## In<sub>3</sub>RhGa<sub>2</sub> (Immm, orthorhombic)
r²SCAN+rVV10 results
ΔE<sub>f</sub>: -0.2 eV per atom

## Pd<sub>2</sub>Ag<sub>2</sub>Zn (I4/mmm, tetragonal)
PET-OMat-S (machine-learned potential) results
remark: without LO-TO splitting
maximum zone-center phonon frequency (no LO-TO splitting): 202 1/cm

## wurtzite beryllium telluride, at 2 GPa
GFN1-xTB (tight binding) results
average volume per atom: 21 Å3/atom

## Ag<sub>2</sub>SrI<sub>4</sub> (C2/m, monoclinic)
PET-OMat-S+D3(BJ) (machine-learned potential) results
G<sub>Hill</sub>: 6.19 GPa
Hill Young's modulus E<sub>H</sub>: 16.60 GPa
Voigt-Reuss-Hill Poisson ratio ν<sub>VRH</sub>: 0.340
speed of sound (longitudinal, polycrystalline): 2.228 km s⁻¹
shear sound speed (polycrystalline): 1.096 km s⁻¹
Debye temperature from elastic constants: 109.7 K

## BaPtCuZn (R3m)
r2SCAN results
remark: doubtful
average electron speed at the Fermi level: 4.946 10⁵ m/s

## MgHgS<sub>2</sub> (Pmc2<sub>1</sub>, orthorhombic)
PBEsol results
remark: doubtful
static relative permittivity: 11

## potassium tantalate (KTaO<sub>3</sub>) (R-3, rhombohedral)
PBEsol results
average volume per atom: 15 Å3/atom
observed: KTaO3 (Pm-3m): volume 12.69 Å³/atom (298 K, diffraction)

## scandium vanadate (ScVO<sub>4</sub>) (C2/m, monoclinic)
evGW0@r²SCAN results
computed minimum direct band gap: 4.719 eV
observed: ScVO4 (I41/amd): optical gap 3.49 eV (77 K, lowest band of the luminescence excitation spectrum)